Calculated properties

When Ba4SbTe2I [I4/mmm] is calculated with MS1, the hole mass (harmonic mean over directions) is 0.464 m_e.
When Ag2 Ni1 O4 Pd1 [P2/m] is calculated with r²SCAN, the formation energy is -0.5 eV/atom.
When calcia (strained +5.4% in shear between [110] and [001]) is calculated with r²SCAN, the energy relative to the unstrained cell is 9.951 meV/atom and the shear stress is 4.287 GPa.
When NaLaVO4 [P4/nmm] (-0.75% uniaxial strain along [001]) is calculated with r²SCAN (remark: not the ground state), the net magnetic moment is 0.1 μB/atom.
When Br1 Cs1 F2 [R-3m] is calculated with DD-RSH-CAM, the theoretical band gap is 8.3 eV.
We ran PBEsol on platinum ((110) in-plane biaxial strain of +0.5%) and found that its volume is 15 Å³/atom. Measurements on unstrained Pt (Fm-3m) find a volume of 15.08 Å³/atom (diffraction).
We ran r2SCAN+D3(BJ)-ATM on Ba2 Cu1 F1 O2 [R-3m] ((0001) in-plane biaxial strain of -1%) and found that its energy relative to the unstrained cell is 0.924 meV/atom and its mean in-plane stress, positive in tension is -0.704 GPa.
We ran r2SCAN+rVV10 on Al1 Ir3 Mn3 Ta3 Tl2 [Imm2] and found that its formation energy is -0.1 eV/atom.
We ran LDA on Be1 S1 Te1 Zn1 [R3m] (-0.8% [0001] uniaxial strain) and found that its volume is 20 Å³/atom.
We ran r²SCAN on NaLi2As [Fm-3m] (on the lattice of NaLi2Sb) and found that its theoretical band gap is 1.4 eV.
We ran TM on ordered Mg<sub>0.5</sub>Zn<sub>0.5</sub>SiAs<sub>2</sub> [I-4] and found that its formation energy is -0.2 eV/atom.
We ran PBEsol on Al2 Cu1 Nb1 [P4/mmm] and found that its bulk modulus is 147 GPa.
When Co2 Ru3 W1 [P-6m2] is calculated with HSE06, the density of states within about 0.2 eV of the Fermi level is 0.593 states/eV per atom, the spin polarisation near the Fermi level is -21.90 % and the largest spin moment on one atom is 2.382 μB.
When Ba2CuAu [P63/mmc] (+0.75% uniaxial strain along [1-100]) is calculated with r²SCAN, the mean transverse strain is -0.215 %.
When In1 S3 Sb1 [Cmc2<sub>1</sub>] is calculated with HSE06+D3(BJ), the theoretical smallest direct gap is 1.752 eV.
We ran MACE-MPA-0 (machine-learned potential) on Lu3As2S [P-3m1] and found that its lowest optical phonon at the zone centre (negative if imaginary) is 68.56 cm⁻¹.
When Ru2NiAl3 [P-3m1] (+1.5% biaxial strain in the (0001) plane) is calculated with LDA, the density of states within about 0.2 eV of the Fermi level is 0.240 states/eV per atom.
We ran r2SCAN+rVV10 on Hg2 O2 Pb1 S2 Sr1 [P3m1] and found that its lowest optical phonon at the zone centre (negative if imaginary) is 14.58 cm⁻¹.
We ran r²SCAN on Zr3GeO8 [P-43m] (remark: doubtful) and found that its hole mass (harmonic mean over directions) is 2.914 m_e.
We ran LDA on Cu4MnSe4 [I-42m] (remark: doubtful: it includes the strain energy of another functional's geometry) and found that its formation energy is -0.1 eV/atom.
When Br4 I2 In1 Na1 Sr2 [P1] (at a pressure of 1 GPa) is calculated with HSE06, the theoretical smallest direct gap is 4.068 eV.
We ran PBEsol on BaMg2As2O8 [R-3] (at 1.5 GPa) and found that its volume is 13 Å³/atom.
We ran r²SCAN on Nb2 Pt3 Zn1 [P4/mmm] and found that its volume is 15 Å³/atom.
We ran SCAN+rVV10 on ordered Sn<sub>0.5</sub>Ge<sub>0.125</sub>Si<sub>0.375</sub> [R3m] (strained +4.5% in shear between [1-100] and [0001]) (remark: doubtful) and found that its density of states within about 0.2 eV of the Fermi level is 0.192 states/eV per atom.
When Ca1 O1 Se1 Zn1 [P6<sub>3</sub>mc] (at the lattice parameters of CaZnOS) is calculated with SevenNet-0+D3(BJ) (machine-learned potential), the lowest optical phonon at the zone centre (negative if imaginary) is 58.34 cm⁻¹.
When In1 Ru2 Zr1 [Fm-3m] is calculated with LDA, the formation energy is -0.4 eV/atom.
We ran PBEsol on ordered Cs<sub>0.25</sub>Rb<sub>0.75</sub>HSe [P1] (-2% [100] uniaxial strain) and found that its lowest optical phonon at the zone centre (negative if imaginary) is 21.79 cm⁻¹, its mean electronic relative permittivity is 3.232 and its long-wavelength refractive index (mean over directions) is 1.798.
We ran r²SCAN on Ba1 Cu2 S2 [I4<sub>1</sub>/amd] ((001) in-plane biaxial strain of -3%) and found that its static dielectric constant is 13.
We ran WC on cubic antiperovskite Mg<sub>3</sub>NSb and found that its theoretical band gap is 0.8 eV. In the lab, Mg3NSb (Pm-3m) shows a smallest direct gap of 1.3 eV (film, 295 K, optical absorption onset).
When ordered ScCuGe<sub>0.5</sub>Sn<sub>0.5</sub> [P3m1] is calculated with SCAN, the density of states within about 0.2 eV of the Fermi level is 0.166 states/eV per atom.
We ran PBEsol on half-Heusler ZrRhBi and found that its mean electron effective mass is 1.61 m_e.
We ran SCAN on C1 In1 Lu1 Ti2 [P4/mmm] (remark: doubtful: it includes the strain energy of another functional's geometry) and found that its formation energy is -0.6 eV/atom.